hcp Co (P63/mmc) by PBEsol → magnetic moment 1.57 μB/atom [experiment: saturation moment per atom 1.74 μB]
Pd2MnNiO4 (P2/m, monoclinic) by PBEsol → magnetic moment 0.54 μB/atom
MnGa2Se4 (I-42m, tetragonal) by PBE (remark: not the ground state) → magnetic moment 0.71 μB/atom
Fe5Pd4Pt (P4/mmm, tetragonal), fixed Fe5Co4Pt cell by optB88-vdW → magnetic moment 1.60 μB/atom
KVOS (Pmm2, orthorhombic) by r2SCAN → magnetic moment 0.50 μB/atom
RuCoPdNi (Pmmm, orthorhombic), biaxially strained by +1.5% in the (001) plane by PBEsol → magnetic moment 1.05 μB/atom
CaNi2O4 (I41/a) by PBEsol → magnetic moment 0.29 μB/atom
Cr5Te8 (C2/m), -1% biaxial strain in the (001) plane by LDA → magnetic moment 0.63 μB/atom [experiment: unstrained CrTe1.6 (alloy, C2/m): saturation moment per atom 0.9231 μB (saturation magnetization)]
WVO4 (Cmmm), spins ferromagnetic by PBEsol → magnetic moment 0.34 μB/atom
MnFeAs (P-62m, hexagonal), biaxially strained by -1.5% in the (10-10) plane by PBE → magnetic moment 1.48 μB/atom
V2S3Se (P3m1, trigonal) by PBEsol → magnetic moment 0.20 μB/atom
NiFe2C2 (Pnnm, orthorhombic) by PBE → magnetic moment 0.64 μB/atom
L12 CoNi3 by LDA → magnetic moment 0.89 μB/atom [experiment: CoNi3 (Fm-3m): saturation moment per atom 0.9 μB (extrapolated to 0 K and infinite field, magnetic induction)]
PdCrO2 (C2/m, monoclinic), uniaxial [010] strain of -1.5% by r2SCAN → magnetic moment 0.00 μB/atom
TiNbCo4 (F-43m) by revPBE → magnetic moment 0.25 μB/atom
Pb2FeTaO6 (Pmm2, orthorhombic), biaxially strained by +1% in the (010) plane by PBEsol (remark: not the ground state) → magnetic moment 0.45 μB/atom
TiPtTe4 (P2/m) by vdW-DF-C09 → magnetic moment 0.00 μB/atom
Mn4HgO8 (C2/m, monoclinic) by PBE → magnetic moment 0.00 μB/atom
NiPd (R-3m, rhombohedral) by PBEsol → magnetic moment 0.51 μB/atom
Ru2FePb (Fm-3m, cubic) by r2SCAN → magnetic moment 1.12 μB/atom
Sr3Fe2O5Br2 (I4/mmm, tetragonal), biaxially strained by +1% in the (001) plane by PBE+D3(BJ) (remark: not the ground state) → magnetic moment 0.66 μB/atom
LiCuMn4S8 (F-43m) by PBE → magnetic moment 0.72 μB/atom
B2 CoFe, uniaxial [111] strain of +3% by PBEsol → magnetic moment 2.24 μB/atom [experiment: unstrained CoFe (CuZn type, Pm-3m): saturation moment per atom 2.35 μB (0 K, ordered state)]
CrGaF5 (Immm, orthorhombic) by RPBE → magnetic moment 0.57 μB/atom
CaMnPb (P4/nmm, tetragonal) by LAK (remark: not the ground state) → magnetic moment 1.50 μB/atom
Nb3Mo3CoAg (R3, rhombohedral), biaxially strained by -0.75% in the (0001) plane by PBE → magnetic moment 0.17 μB/atom
HfCr2N3 (I4/mmm, tetragonal) by LDA → magnetic moment 0.91 μB/atom
MnO2 (P42nm), +1% uniaxial strain along [110] by PBE+U → magnetic moment 0.00 μB/atom
AuNiO2 (P63/mmc), -3% uniaxial strain along [1-100] by PBEsol → magnetic moment 0.19 μB/atom
FePt2Pd (Pmmm, orthorhombic) by PBE → magnetic moment 0.95 μB/atom
Mn2PCl (P3m1) by PBE (remark: not the ground state) → magnetic moment 1.51 μB/atom
hausmannite (Mn3O4) by HSE06 (remark: not the ground state) → magnetic moment 1.86 μB/atom [experiment: saturation moment per atom 0.267 μB (in a field of 10 kOe)]